{"formula": "Ga2AlBP4", "sg": "P3m1", "case": "(10-10)-plane biaxial strain: +3%, cell clamped out of plane", "xc": "r²SCAN+rVV10+SOC", "elastic strain energy [meV per atom]": 24.42, "mean in-plane stress σ_∥ (positive = tensile) [GPa]": 6.747}
{"formula": "Ca2AgSn", "sg": "P4/mmm", "xc": "PBEsol", "remark": "without LO-TO splitting", "maximum zone-center phonon frequency (no LO-TO splitting) [cm^-1]": 178}
{"formula": "B2 ruthenium aluminide", "case": "-1.5% equibiaxial strain in (110)", "xc": "r2SCAN", "lowest ω_opt(Γ) (< 0 if imaginary) [cm^-1]": 318.2}
{"formula": "lead(II) oxide (PbO)", "sg": "Pnma", "case": "(100)-plane biaxial strain: -3%, cell clamped out of plane", "xc": "rVV10", "lowest ω_opt(Γ) (< 0 if imaginary) [cm^-1]": 12.87}
{"formula": "Sn3Ge2", "sg": "Imm2", "case": "at 1 GPa", "xc": "PET-OMat-S (machine-learned potential)", "volume per atom [Å^3/atom]": 30.7}
{"formula": "AlNi2Cu3", "sg": "P6/mmm", "xc": "HSE12s", "second-order elastic constant C44 [GPa]": 43.15, "isotropic Poisson ratio (VRH)": 0.331, "longitudinal wave speed c_L in a polycrystal [km/s]": 5.239, "polycrystalline shear wave velocity [km/s]": 2.631, "θ_D from the mean sound velocity [K]": 375.9}
{"formula": "BaB2GeO6", "sg": "R-3", "xc": "PBEsol", "lowest ω_opt(Γ) (< 0 if imaginary) [cm^-1]": 100.8, "mean electronic dielectric constant ε_∞": 3.338, "lattice thermal conductivity at room temperature, averaged over x, y and z [W m-1 K-1]": 5.586, "κ_L perpendicular to c at room temperature [W m-1 K-1]": 6.770, "κ_L along the c axis at room temperature [W m-1 K-1]": 3.217, "Tr(κ_L)/3 at room temperature with zero isotopic mass variance [W m-1 K-1]": 5.649}
{"formula": "Ca2CdSeO6", "sg": "R-3", "xc": "HSE06", "theoretical lowest direct bandgap [eV]": 3.468}
{"formula": "Cu3GeN", "sg": "Pm-3m", "xc": "r2SCAN", "lowest ω_opt(Γ) (< 0 if imaginary) [cm^-1]": -79.57}
{"formula": "Ti3VAl2C2", "sg": "P3m1", "xc": "OFR2", "E_form [eV/atom]": -0.75}
{"formula": "AgAlO2", "sg": "I-42d", "xc": "OFR2", "theoretical energy band gap [eV]": 0.69, "lab value": "AgAlO2 (Pna21): band gap 2.83 eV"}
{"formula": "Ni3PdSi8", "sg": "Pm-3m", "xc": "HSE06", "density of electronic states g(E) within roughly 0.4 eV on either side of the Fermi level [states/eV per atom]": 0.207}